double perovskite Cs₂NaFeCl₆ by GGA-PBEsol → maximum local spin moment 3.900 μ_B; vs experimental value: ordered moment = 3.4 μB (for Fe, 1.5 K, neutron powder diffraction)
VZnGa2 (space group I-4m2), (100) surface, 9.1 Å film by DFT-LDA → net magnetization 0.14 μ_B/atom
TiSnPt₂S₈ (titanium tin platinum sulfide) (space group No. 156), neutral platinum monovacancy (site 2 of 2), 36-atom cell, from the pure elements by rVV10 (remark: doubtful) → formation energy 4.32 eV
modified-fluorite RuO₂, silicon at the oxygen position, 3.12% Si by GGA-PBEsol → electronic DOS in a window of about ±0.4 eV centered on the Fermi energy 0.536 states/eV per atom
MnPd4 (space group I4/m) by HLE17 (remark: not the ground state) → net magnetization 1.02 μ_B/atom
La₃Ga₃Ge (lanthanum gallium germanide) (space group No. 44) by HSE → computed band gap 0.00 eV
Rb₂TiBr₄Cl₂ (space group No. 139) by r²SCAN (remark: doubtful) → me* 2.08 m_e
Sn₃S₄Se₂ (space group No. 156) by DFT-LDA → incompressibility 38 GPa
TiWCo₄Ru₂Al₄ (space group No. 25) by r²SCAN → electronic DOS in a window of about ±0.4 eV centered on the Fermi energy 0.364 states/eV per atom, spin polarisation of the electronic states near the Fermi level 49.86 %, maximum local spin moment 1.327 μ_B, enthalpy of mixing ΔH_mix from the Pmmm end members TiWRu₆Al₄ and TiWCo₆Al₄ 13.32 meV per atom
tetragonal CsSrCl₃(100) surface, 15.5 Å film by HSE → average nearest-neighbor distance 2.972 angstrom, separation of the film's two opposite outermost atomic planes 14.66 angstrom, closest atom–atom distance 2.750 angstrom
Hf₈Al₂C₃N₃ (space group No. 164), neutral nitrogen monovacancy (site 1 of 2), 48-atom cell, from the pure elements by GGA-PBEsol → formation energy 3.52 eV
MgCd₃Sn₂O₈ (magnesium cadmium tin oxide) (space group No. 6) by HSE → enthalpy of mixing ΔH_mix from the Pbam end members Cd₂SnO₄ and Mg₂SnO₄ 19.56 meV per atom